First-principles data

HSEsol predicts that monoclinic Ge16 Ni1 O48 Sn7 (C2) has a magnetic moment per atom of 0.0 μB/atom.
r²SCAN gives tetragonal Ag2 Mg1 Sr2 (P4/mbm) an elastic shear modulus of 13 GPa and a Young modulus of 34 GPa.
r²SCAN gives monoclinic Bi7 F11 O5 (C2) a formation energy of -2.2 eV/atom.
r²SCAN predicts that tetragonal Ag3 As1 Se4 (I-42m) has a density ρ of 5.67 g cm⁻³, a formation energy with respect to competing phases of 35 meV per atom, an atomisation energy per atom of 2.80 eV/atom and an electronic density of states at the Fermi level N(EF) of 0.00 per eV per atom.
r²SCAN predicts that InGa2AlO6 (Cm) has a magnetic moment per atom of 0.0 μB/atom.
r2SCANh predicts that RaSr7Cu16Si8Se32 (I222) has a calculated minimum direct energy gap of 1.98 eV, a density ρ of 5.00 g cm⁻³ and a formation energy with respect to competing phases of 28 meV per atom.
r2SCAN+rVV10 gives tetragonal Ag1 Cu1 In2 Te4 (I-42m) a formation energy of -0.3 eV/atom.
r2SCAN+rVV10 predicts that AgIn3Sb2Te2 (Cmm2) (elements: metals) has a lowest E_f (antisite pair) of 0.12 eV.
RPBE gives the (113) surface of TaPd12Sn3 (P4/mmm) a surface formation energy of 1.1 J/m^2.
r2SCAN+rVV10 predicts that a (21-34) slab of rhombohedral As1 Bi2 Te1 (R-3m) has a surface formation energy of 0.4 J/m^2.
r2SCAN+rVV10 gives BaSrZrSnO6 (P4/nmm) a density ρ of 6.27 g cm⁻³, a formation energy with respect to competing phases of 38 meV per atom and an atomisation energy per atom of 6.17 eV/atom.
r²SCAN predicts that orthorhombic Lu1 N3 Zr2 (Immm) has a calculated bandgap energy of 0.0 eV.
r²SCAN gives xenotime YPO4 (I41/amd) a density ρ of 4.25 g cm⁻³, a formation energy with respect to competing phases of -193 meV per atom and an atomisation energy per atom of 6.45 eV/atom. In the lab, it shows a density of 4.25 g/cm³ (xenotime).
r2SCAN, against HSE06's band edges gives interstitial F in SnGe2O6 (C2/c) an EC − ED of 3.60 eV, an acceptor CTL w.r.t. VBM of 1.58 eV and an energy separation between the deepest defect level and the nearest band edge of 1.58 eV.
r²SCAN predicts that orthorhombic In3 Ni5 Pb3 Rh1 (Pmm2) has a volume per atom of 18 Å^3/atom.
r2SCAN+rVV10 gives a F(i) center in tetragonal Cd1 Te2 Zn1 (P-4m2) a binding energy Eb of one inserted F atom of 2.03 eV, a ΔV on adding one F atom of 1.6 Å3 and a change in total magnetization of the cell upon insertion of one F atom of 0.00 μB.
r²SCAN predicts that orthorhombic Ca1 O4 Rh2 (Pnma) has a shallow-donor binding energy in the hydrogenic effective-mass approximation of 101.0 meV, an aB* of a hydrogen-like donor of 5.6 Å and a static permittivity εs in the screened Coulomb potential of a point charge of 12.8.
HSE06 predicts that LiGaSi2O6 clinopyroxene (C2/c) has a calculated minimum direct energy gap of 6.67 eV and a calculated energy gap including spin-orbit interaction of 6.52 eV.
r²SCAN gives a V(N)^0 center in hexagonal Hf3 N2 Zn1 (P63/mmc) a change in total cell magnetization due to one vacancy of 0.00 μB.
r²SCAN gives a (110) slab of cubic As1 Cu3 S4 (P-43m) a H2O adsorption energy ΔE_ads in the molecular state from r2SCAN of -0.51 eV.
r²SCAN predicts that Ba2AgO3 (Immm) has a highest magnetic moment on any atom of 0.13 μB, a saturation magnetisation μ_0M_s of 0.00 T and a min(E_non-FM) − EFM of -8 meV per magnetic atom.
the study of doping limits (r2SCAN+rVV10, against HSE06's band edges) gives orthorhombic Mo2 Se3 Te1 (Cmce) an n-type Fermi-level pinning position below the conduction band edge of -0.92 eV.
r2SCAN+rVV10 gives the (111) surface of LaSnBi (P4/nmm) a surface formation energy of 0.7 J/m^2.
r²SCAN predicts that tetragonal As1 K1 Zn1 (P4/nmm) has a volume per atom of 24 Å^3/atom. Experiment gives As1 K1 Zn1 (P63/mmc) a volume of 26.43 Å³/atom (diffraction).
r²SCAN predicts that cubic As1 Cu3 (Pm-3m) has a magnetic moment per atom of 0.0 μB/atom.
r²SCAN predicts that hexagonal N3 Sc4 Sn1 (P63/mmc) has a density ρ of 5.02 g cm⁻³, an atomisation energy per atom of 6.02 eV/atom and an electronic density of states at the Fermi level N(EF) of 0.171 per eV per atom.
r²SCAN predicts that Tl2GeF6 (P-3m1) has a separation between the STH level and the top of the valence band of 3.28 eV and an energy gain upon hole self-trapping of 1.383 eV.
r²SCAN gives the (100) surface of Sr3AlO4F (I4/mcm) a surface formation energy of 1.1 J/m^2.
r²SCAN gives PdHg (P213) a volume per atom of 18 Å^3/atom. Experimentally, PdHg (P4/mmm) has a volume of 16.95 Å³/atom (diffraction).
DD-RSH-CAM with spin-orbit coupling gives rhombohedral Li1 S2 Y1 (R-3m) a calculated bandgap difference (lowest direct − fundamental, DD-RSH-CAM) of 1.16 eV.
r²SCAN gives hexagonal Bi1 C2 Zr3 (P63/mmc) a bulk modulus B0 of 147 GPa.
r2SCAN+U gives orthorhombic Fe1 Li2 O4 Si1 (Pmn21) a formation energy of -2.5 eV/atom.